Calculated properties

PET-MAD-S 1.6 (machine-learned potential) run on CSSc2 (R3m, No. 160) (remark: without LO-TO splitting) finished: highest optical phonon frequency at Γ = 655 cm-1
Tersoff (force field) run on 3C-SiC (F-43m), -1% biaxial strain in the (111) plane finished: atomic volume = 9.9 Å³ per atom [measured: unstrained SiC (F-43m): volume 10.35 Å³/atom (diffraction)]
MACE-MPA-0 (machine-learned potential) run on AsMn2O6Sb (R3m, No. 160) finished: atomic volume = 13.5 Å³ per atom
PBE run on CrF6Sn (R-3, No. 148) finished: mean density of states in a window of roughly ±0.2 eV centred on EF = 0.262 states/eV per atom, spin polarization around the Fermi energy = -6.64 %, maximum spin magnetic moment on a single atom = 3.028 μ_B